Simulation summary

Experimentally, BN (hexagonal layered, P63/mmc) has a smallest direct gap of 6.36 eV (film, 300 K, photocurrent excitation spectroscopy). Calculations on BN (space group F4̄3m) (biaxially strained by -1.5% in the (001) plane) with PBE yield a calculated minimum direct band gap of 8.842 eV.